Calculated properties

| Compound | Symmetry | Case | Functional | Remark | Result | lab value |
|---|---|---|---|---|---|---|
| Be2S2SeZn | Cmc21 | - | r2SCANh | - | calculated minimum direct band gap 4.592 eV | - |
| MnPdS3Se | Cm | +1.6% [010] uniaxial strain, lateral dimensions fixed | M06-SX | - | total magnetic moment per atom 0.5 μB per atom | - |
| CeF6K2 | P-62m | - | PET-OMat-S (machine-learned potential) | - | single-crystal elastic constant C44 16.16 GPa; isotropic Poisson ratio (VRH) 0.291; isotropic aggregate VP 4.283 km s⁻¹; shear sound speed (polycrystalline) 2.325 km s⁻¹; ΘD (elastic) 307.1 K | - |
| GaInS3 | P61 | -4.5% [0001] uniaxial strain, lateral dimensions fixed | r2SCAN | - | hole eff. mass (directional harmonic avg.) 1.555 m_e; E_strained − E_unstrained 11.30 meV per atom; uniaxial normal stress (compression negative) -3.373 GPa | - |
| TiMn4Mo | F-43m | - | r2SCAN | - | incompressibility 267 GPa | - |
| MoRb4S4 | P-43m | - | PBEsol | - | lowest optical phonon frequency at Γ (imaginary shown as negative) 33.53 cm-1 | - |
| Mn3Sb2V3 | R32 | - | r2SCAN | doubtful: a missing or small moment may come from starting with too little spin, or none | density ρ 8.508 g/cm3; mean nearest-neighbor separation 2.453 Å; cell parameter a 6.766 Å; c 8.287 Å; Mn-site bond length averaged over the 14 nearest neighbours 2.788 Å | - |
| Mg7S5Se2 | R-3m | (0001) biaxial strain, ε = -2.4% | mBJ | - | calculated minimum direct band gap 3.845 eV | - |
| F2GaH4Sc | I4/mmm | - | HSE06 | doubtful | effective mass of electrons 1.13 m_e | - |
| GaNb2Sn3 | Fdd2 | - | PET-MAD-S 1.6 (machine-learned potential) | without LO-TO splitting | highest phonon wavenumber at q = 0 (without LO–TO splitting) 254 cm-1 | - |
| IrSc3Zn2 | I4/mmm | I4/mmm ordering, 67% unlike pairs | PET-OMat-S (machine-learned potential) | - | Voigt–Reuss–Hill shear modulus 43.77 GPa; polycrystalline Young's modulus (Hill) 114.0 GPa; maximum phonon frequency at Γ (simulation cell) 257.3 cm-1; energy relative to the P4/mmm ordering -14.88 meV per atom; isotropic Poisson ratio (VRH) 0.303; isotropic aggregate VP 4.687 km s⁻¹ | - |
| Mo2NbO6 | P42/mnm | - | r2SCAN+rVV10 | - | near-Fermi-level density of states (DOS, window half-width ≈ 0.4 eV) 0.341 states/eV per atom | - |
| ordered W0.75Mo0.25O3 | Pmmm | (010) biaxial strain, ε = +1.6% | r2SCAN | doubtful | hole eff. mass (directional harmonic avg.) 1.713 m_e; E_strained − E_unstrained 9.108 meV per atom | - |
| BaLuO8P2 | P-3m1 | P = 8 GPa | PBEsol | - | calculated energy gap 0.0 eV | - |
| Al6Cu4IrNi | P4mm | - | r2SCAN+rVV10 | - | calculated energy gap 0.0 eV | - |
| MnMoP2 | P63/mmc | - | HSE06 | doubtful | spin polarisation in the vicinity of the Fermi level -34.75 %; single-crystal elastic constant C44 120.5 GPa | - |
| Ba2LaO6Ta | C2/m | +0.5% uniaxial strain parallel to [100] | MS-B86bl | - | calculated minimum direct band gap 3.956 eV | - |
| AlIr2Zn | P42/mmc | - | PBEsol | doubtful | near-Fermi-level density of states (DOS, window half-width ≈ 0.4 eV) 0.289 states/eV per atom | - |
| Mn5Ni | Amm2 | +3% uniaxial strain parallel to [010] | MEAM (force field) | - | average volume per atom 12 Å3/atom | - |
| ordered In2Ga0.5Al0.5Pd | P-6m2 | - | r2SCAN+rVV10 | - | near-Fermi-level density of states (DOS, window half-width ≈ 0.2 eV) 0.380 states/eV per atom | - |
| CNSi2V4 | P-3m1 | - | r2SCAN+D3(BJ)-ATM | - | near-Fermi-level density of states (DOS, window half-width ≈ 0.2 eV) 0.669 states/eV per atom | - |
| Cd5MgS3Te3 | P3m1 | - | MACE-MPA-0 (machine-learned potential) | - | lowest optical phonon frequency at Γ (imaginary shown as negative) 20.98 cm-1 | - |
| cadmium metastannate | R-3c | - | r2SCAN | - | average volume per atom 12 Å3/atom | - |
| ordered Hf1.5Zr1.5TaN | Fmmm | lattice fixed to that of Zr3Ti3Ta2N2 | r2SCAN+SOC | - | calculated energy gap 0.0 eV | - |
| Co4RuSi5 | P4/m | - | SevenNet-l3i5 (machine-learned potential) | doubtful: it relaxed to a cell whose proportions differ from the given one's by over 8% | lowest optical phonon frequency at Γ (imaginary shown as negative) 92.23 cm-1 | - |
| AlGaInSb3 | I4mm | - | PBEsol | - | average volume per atom 27 Å3/atom | - |
| Ge3Ru4V | I4/mmm | - | PBEsol | - | average volume per atom 13 Å3/atom | - |
| As5GaIn5N | Cm | - | AM05 | - | near-Fermi-level density of states (DOS, window half-width ≈ 0.4 eV) 0.120 states/eV per atom | - |
| InAlPSb | P-4m2 | - | PBEsol | - | Voigt–Reuss–Hill shear modulus 29.37 GPa; polycrystalline Young's modulus (Hill) 75.69 GPa; single-crystal elastic constant C11 107.2 GPa; single-crystal elastic constant C12 26.95 GPa; single-crystal elastic constant C13 45.75 GPa | - |
| Al6CoRu5 | Cmmm | - | vdW-DF3-opt1 | - | calculated energy gap 0.0 eV | - |
| HgMnSeTe | P3m1 | - | SevenNet-0 (machine-learned potential) | - | lowest optical phonon frequency at Γ (imaginary shown as negative) 17.15 cm-1 | - |
| EuHg | Pm-3m | - | PBEsol | - | density ρ 10.70 g/cm3; mean nearest-neighbor separation 3.287 Å; cell parameter a 3.796 Å; Hg-site bond length averaged over the 9 nearest neighbours 3.344 Å | a = 3.88 Å (diffraction) |